First-principles data

| Compound | Symmetry | Case | Method | Remark | Result | measured |
|---|---|---|---|---|---|---|
| orthorhombic K7AgO4 | Imm2 | - | r²SCAN | - | CBM effective mass 0.45 m₀ | - |
| rhombohedral InGaCrAlO6 | R3 | parallel (FM) spin order | PBEsol | - | maximum spin magnetic moment on a single atom 2.327 μ_B | - |
| Pd3ZnO6 | Cmmm | -1.5% uniaxial strain along [010] | HSE06 | - | longest O bond length in the first coordination shell 2.154 angstrom; mean transverse strain ε_trans 0.476 % | - |
| orthorhombic Bi2GeO5 | Cmc21 | - | PBEsol | - | CBM effective mass 0.46 m₀ | - |
| trigonal Zr2TiS4Se2 | P3m1 | uniaxial [11-20] strain of +1% | HSE06+D3 | - | volume 23.0 Å3/atom | - |
| cubic Sc2RuPt | Fm-3m | - | PBEsol+DMFT | - | max. long-lived d moment (PM state) 0.030 μ_B; max. instantaneous d moment 1.425 μ_B; quasiparticle mass enhancement factor m*/m_b 1.055 | - |
| rhombohedral CsRbSn2O3 | R-3m | - | PBEsol | - | lowest optical phonon frequency at Γ (imaginary shown as negative) 49.65 cm⁻¹ | - |
| rhombohedral arsenic | - | uniaxial [1-100] strain of -2% | r²SCAN+D3(BJ) | - | lowest optical phonon frequency at Γ (imaginary shown as negative) 189.5 cm⁻¹ | - |
| orthorhombic ScGe3 | Cmcm | - | rVV10 | - | DOS within ~0.2 eV of E_F 0.364 states/eV per atom | - |
| orthorhombic V3Mo13 | Amm2 | - | PET-MAD-S 1.6 (machine-learned potential) | - | enthalpy of formation -0.09 eV atom⁻¹ | - |
| hexagonal Mo4GaGeC2 | P-6m2 | - | LDA | - | computed VBM–CBM gap 0.00 eV | - |
| Cu2Nb2SeS5 | Cm | - | r²SCAN | - | DOS within ~0.2 eV of E_F 0.058 states/eV per atom | - |
| orthorhombic NbTa2Pt2Al4 | C222 | at 4 gigapascals | PBEsol+DMFT | - | max. long-lived d moment (PM state) 0.230 μ_B; max. instantaneous d moment 1.757 μ_B; quasiparticle mass enhancement factor m*/m_b 1.044 | - |
| hcp vanadium | P63/mmc | - | EAM (force field) | doubtful: it relaxed to a cell whose proportions differ from the given one's by over 8% | volume 15.4 Å3/atom | V (Im-3m): volume = 13.85 Å³/atom (diffraction) |
| rhombohedral Ca2LaBiO6 | R-3 | - | HSE06 | doubtful | hole effective mass m_h* harmonically averaged over directions 1.710 m₀ | - |
| orthorhombic V2Al | Fmmm | - | HSE06 | - | DOS within ~0.2 eV of E_F 0.483 states/eV per atom; mean Fermi velocity ⟨v_F⟩ 4.766 10⁵ m/s; G_VRH 81.32 GPa; polycrystalline Young's modulus (Hill) 211.0 GPa; structural energy difference relative to the I4/mmm form 46.15 meV per atom; Poisson's ratio (Voigt–Reuss–Hill average) 0.297 | - |